Calculated properties

Task: estimate the vdW-DF2 result for VF4 (P21/c).
Answer: volume 13.1 Å³ per atom
As measured, VF4 (P21/c) has a volume of 12.83 Å³/atom (diffraction).